Formula; Space group; Method; Remark; Bulk modulus B [GPa]; expt.
orthorhombic Rh3Cu4Ni; Cmmm; SevenNet-l3i5 (machine-learned potential); -; 174; -
α-Li2O; -; AFQMC; -; 85; bulk modulus 82 GPa (300 K, from elastic constants by inelastic neutron scattering)
orthorhombic RuCoAl2; Cmmm; PET-OMat-S (machine-learned potential); -; 180; -
orthorhombic ZnSi2O5; Cmcm; rigid-ion Morse (force field); doubtful: it relaxed to a cell whose proportions differ from the given one's by over 8%; 154; -
rhombohedral W3TeO12; R-3; MACE-MPA-0 (machine-learned potential); -; 52; -
Ti2CrCo; Fm-3m; MACE-MPA-0 (machine-learned potential); -; 168; -
rhombohedral InGeTe3; R-3; MACE-MPA-0+D3(BJ) (machine-learned potential); -; 29; -
monoclinic MnFe2Ni3; C2/m; MEAM (force field); -; 176; -
tetragonal Hf4Pt4AlInSb2; I-4; PET-OMat-S (machine-learned potential); -; 138; -
tetragonal Na2CuCl3; I4/mmm; MACE-MPA-0 (machine-learned potential); -; 25; -
Na2LiTeF; P4/mmm; GGA-PBEsol; -; 34; -
HfTa4C4; I4/m; PET-OMAD-S (machine-learned potential); -; 239; -
orthorhombic ordered Mo0.75W0.25Au2; Imm2; EAM (force field); -; 155; -
cubic Ni3PtSi8; Pm-3m; r²SCAN; -; 161; -
monoclinic ZrMoWO8; Cm; GGA-PBEsol; -; 21; -
rhombohedral Ca2Pt3Cu; R-3m; SevenNet-0 (machine-learned potential); -; 121; -
monoclinic Cu3Sc2InO6; C2/m; HSE; -; 143; -
Au2In3Sb; P-4m2; GGA-PBEsol; -; 74; -
monoclinic W2Co3Pt4; C2/m; PET-OMat-S (machine-learned potential); -; 243; -
monoclinic NaAg2Tl3S6; C2/m; PET-MAD-S 1.6 (machine-learned potential); -; 55; -
MgHf4Zr5; P4/mmm; GGA-PBEsol; -; 88; -
PdRhNi2AsP; P4mm; GGA-PBEsol; -; 205; -
tetragonal WMo6; I4/mmm; PET-MAD-S 1.6 (machine-learned potential); -; 186; -
tetragonal ordered Hg0.5Zn0.5S; I-42d; PET-OMAD-S (machine-learned potential); -; 67; -